Q: What does WC give for Sr2HfSe4 (I4/mmm)?
A: The volume is 29 Å³/atom.

Task: estimate the r2SCAN result for orthorhombic Sn3Os2FeNb3Li3 (Imm2).
Answer: volume 15 Å³/atom

Q: What does rev-vdW-DF2 give for anti-ReO3 Cu3N?
A: The volume is 14 Å³/atom.
Measurements on Cu3N (Pm-3m) find a volume of 13.87 Å³/atom (diffraction).

Q: What does LDA give for monoclinic SbSO3F (P21/m)?
A: The volume is 15 Å³/atom.